First-principles data

PET-OMat-S (machine-learned potential) gives tetragonal GaTiY (P4/nmm) an elastic stiffness c44 of 35.79 GPa, a VRH Poisson's ratio of 0.296, a polycrystalline longitudinal sound velocity of 4.649 km s⁻¹, an aggregate shear-wave velocity V_S of 2.502 km s⁻¹ and a Debye temperature derived from elastic moduli of 297.9 K.
PET-OMAD-S (machine-learned potential) predicts that matlockite-type BaFI has an elastic stiffness c44 of 17.96 GPa, a VRH Poisson's ratio of 0.307, a polycrystalline longitudinal sound velocity of 2.888 km s⁻¹, an aggregate shear-wave velocity V_S of 1.524 km s⁻¹ and a Debye temperature derived from elastic moduli of 167.1 K. Experimentally, it has a C44 of 19.2 GPa (sound velocities).
MACE-MPA-0 (machine-learned potential) predicts that tetragonal Cu2CoAl (P4mm) has an elastic stiffness c44 of 105.5 GPa and a VRH Poisson's ratio of 0.346.
PET-OMAD-S (machine-learned potential) gives tetragonal AlBP2 (P-4m2) an elastic stiffness c44 of 76.14 GPa, a VRH Poisson's ratio of 0.269, an empirical-model Hv of 9.162 GPa, a polycrystalline longitudinal sound velocity of 8.525 km s⁻¹, an aggregate shear-wave velocity V_S of 4.792 km s⁻¹ and a Debye temperature derived from elastic moduli of 634.4 K.
PET-OMAD-S (machine-learned potential) predicts that NiAs-type SnPt (at 2 GPa) has an elastic stiffness c44 of 62.74 GPa, a VRH Poisson's ratio of 0.353, a polycrystalline longitudinal sound velocity of 3.963 km s⁻¹, an aggregate shear-wave velocity V_S of 1.890 km s⁻¹ and a Debye temperature derived from elastic moduli of 234.3 K.
BLYP gives Au (gold) an elastic stiffness c44 of 8.25 GPa, an intraband plasma frequency ω_p (isotropic average) of 8.493 eV, a ρ × λ (directional average) of 9.089 10⁻¹⁶ Ω m², a VRH Poisson's ratio of 0.467, a polycrystalline longitudinal sound velocity of 2.580 km s⁻¹ and an aggregate shear-wave velocity V_S of 0.642 km s⁻¹. Measurements on it find a C44 of 42 GPa (fcc, 298 K), a plasma energy of 8.7 eV, a Poisson's ratio of 0.42 (hard drawn), a longitudinal speed of sound of 3240 m/s (293 K, hard drawn) and a transverse speed of sound of 1.2 km/s (293 K, hard drawn).
MACE-MPA-0 (machine-learned potential) predicts that Ti2InGe (P63/mmc) has an elastic stiffness c44 of 72.54 GPa, a VRH Poisson's ratio of 0.366, a polycrystalline longitudinal sound velocity of 4.683 km s⁻¹, an aggregate shear-wave velocity V_S of 2.151 km s⁻¹ and a Debye temperature derived from elastic moduli of 269.5 K.
PET-OMAD-S (machine-learned potential) gives tetragonal NbP (niobium phosphide) (I41md) (at 6 GPa) an elastic stiffness c44 of 96.99 GPa, a VRH Poisson's ratio of 0.287, a polycrystalline longitudinal sound velocity of 7.036 km s⁻¹, an aggregate shear-wave velocity V_S of 3.844 km s⁻¹ and a Debye temperature derived from elastic moduli of 516.6 K. In the lab, NbP (tetragonal non-centrosymmetric, I41md) at ambient pressure shows a C44 of 109 GPa (single crystal, 77 K, ultrasound pulse-echo).
DFT-r2SCAN predicts that WMoAgAl5 (P4/mmm) has an elastic stiffness c44 of 101.2 GPa, a VRH Poisson's ratio of 0.238, a polycrystalline longitudinal sound velocity of 6.397 km s⁻¹, an aggregate shear-wave velocity V_S of 3.750 km s⁻¹ and a Debye temperature derived from elastic moduli of 498.9 K.
SevenNet-0 (machine-learned potential) predicts that WVC2 (P-6m2) has an elastic stiffness c44 of 112.0 GPa, a VRH Poisson's ratio of 0.332, a polycrystalline longitudinal sound velocity of 6.554 km s⁻¹, an aggregate shear-wave velocity V_S of 3.286 km s⁻¹ and a Debye temperature derived from elastic moduli of 511.1 K.
DFT-PBEsol gives tetragonal Tl2CdTe4 (I-4) an elastic stiffness c44 of 17.34 GPa, a VRH Poisson's ratio of 0.280, a polycrystalline longitudinal sound velocity of 2.425 km s⁻¹, an aggregate shear-wave velocity V_S of 1.341 km s⁻¹ and a Debye temperature derived from elastic moduli of 136.0 K.
EAM (force field) predicts that tetragonal Al3Co (P4/mmm) has an elastic stiffness c44 of 46.99 GPa and a VRH Poisson's ratio of 0.310.
PET-OMAD-S (machine-learned potential) predicts that Ti2NbCN2 (P3m1) has an elastic stiffness c44 of 192.2 GPa, a VRH Poisson's ratio of 0.246, a polycrystalline longitudinal sound velocity of 8.656 km s⁻¹, an aggregate shear-wave velocity V_S of 5.025 km s⁻¹ and a Debye temperature derived from elastic moduli of 773.0 K.
EAM (force field) predicts that trigonal AlCuAg2 (P3m1) has an elastic stiffness c44 of 24.61 GPa, a VRH Poisson's ratio of 0.364, a polycrystalline longitudinal sound velocity of 4.298 km s⁻¹, an aggregate shear-wave velocity V_S of 1.985 km s⁻¹ and a Debye temperature derived from elastic moduli of 265.2 K.
PET-MAD-S 1.6 (machine-learned potential) gives rhombohedral Al6Ru (R-3) an elastic stiffness c44 of 95.94 GPa, a VRH Poisson's ratio of 0.221, a polycrystalline longitudinal sound velocity of 7.302 km s⁻¹, an aggregate shear-wave velocity V_S of 4.369 km s⁻¹ and a Debye temperature derived from elastic moduli of 589.3 K. In experiments on Al6Ru (Cmcm), the Debye temperature is 458 K (polycrystal, calorimetric, T³ term of the heat capacity below 3 K).
PET-OMAD-S (machine-learned potential) gives stannite copper zinc germanium selenide (I-42m) an elastic stiffness c44 of 37.99 GPa, a VRH Poisson's ratio of 0.326, a polycrystalline longitudinal sound velocity of 4.254 km s⁻¹, an aggregate shear-wave velocity V_S of 2.163 km s⁻¹ and a Debye temperature derived from elastic moduli of 260.1 K. In the lab, it shows a Debye temperature of 260 K (polycrystal, from elastic constants, from ultrasonic pulse-echo speeds of sound).
DFT-PBEsol gives Ba (Fm-3m) an elastic stiffness c44 of 10.75 GPa.
PET-OMAD-S (machine-learned potential) gives scheelite SrWO4 (I41/a) an elastic stiffness c44 of 30.10 GPa, a VRH Poisson's ratio of 0.310, a polycrystalline longitudinal sound velocity of 4.138 km s⁻¹, an aggregate shear-wave velocity V_S of 2.172 km s⁻¹ and a Debye temperature derived from elastic moduli of 297.1 K.
DFT-PBE gives cubic RuV2W (Fm-3m) an elastic stiffness c44 of 100.5 GPa, a VRH Poisson's ratio of 0.299, a polycrystalline longitudinal sound velocity of 5.958 km s⁻¹, an aggregate shear-wave velocity V_S of 3.192 km s⁻¹ and a Debye temperature derived from elastic moduli of 439.1 K.
MACE-MPA-0 (machine-learned potential) predicts that NbWGe4 (P4/mmm) has an elastic stiffness c44 of 110.9 GPa, a VRH Poisson's ratio of 0.221, a polycrystalline longitudinal sound velocity of 5.561 km s⁻¹, an aggregate shear-wave velocity V_S of 3.328 km s⁻¹ and a Debye temperature derived from elastic moduli of 435.2 K.
PET-OMat-S+D3(BJ) (machine-learned potential) gives tetragonal BAl2P2As (I-4m2) an elastic stiffness c44 of 58.41 GPa, a VRH Poisson's ratio of 0.276, an empirical-model Hv of 7.921 GPa, a polycrystalline longitudinal sound velocity of 7.355 km s⁻¹, an aggregate shear-wave velocity V_S of 4.091 km s⁻¹ and a Debye temperature derived from elastic moduli of 519.5 K.
DFT-PBEsol predicts that cubic FeNbAs (F-43m) has an elastic stiffness c44 of 98.77 GPa, a VRH Poisson's ratio of 0.288, a polycrystalline longitudinal sound velocity of 6.460 km s⁻¹, an aggregate shear-wave velocity V_S of 3.527 km s⁻¹ and a Debye temperature derived from elastic moduli of 475.9 K.
PET-OMAD-S (machine-learned potential) gives GaAlP2 (P3m1) an elastic stiffness c44 of 35.27 GPa, a VRH Poisson's ratio of 0.273, an empirical-model Hv of 6.422 GPa, a polycrystalline longitudinal sound velocity of 6.481 km s⁻¹, an aggregate shear-wave velocity V_S of 3.621 km s⁻¹ and a Debye temperature derived from elastic moduli of 439.9 K.
PET-MAD-S 1.6 (machine-learned potential) predicts that tetragonal Mo2GeSi3 (P4mm) has an elastic stiffness c44 of 184.4 GPa, a VRH Poisson's ratio of 0.142, a polycrystalline longitudinal sound velocity of 7.628 km s⁻¹, an aggregate shear-wave velocity V_S of 4.926 km s⁻¹ and a Debye temperature derived from elastic moduli of 672.5 K.